Calculations on Sb8Te9 (space group R-3m, rhombohedral) with r2SCAN+rVV10 yield an electrons per atom (filled shells, Te 5p) of 4.2 and a band centre from the Fermi level (filled shells, Te 5p) of -3.21 eV.
With r2SCAN+rVV10, we obtain for tetragonal Rb2TeBr6 a shear modulus of 5.7 GPa, a Young's modulus of 15.3 GPa, a Poisson ratio of 0.34, a density of 4.21 g/cm³, a hydrostatic bulk modulus of 16.3 GPa and a universal anisotropy index of 0.94. As measured, Rb2TeBr6 (Fm-3m) has a bulk modulus of 15.2 GPa (by x-ray diffraction under pressure, on a powder).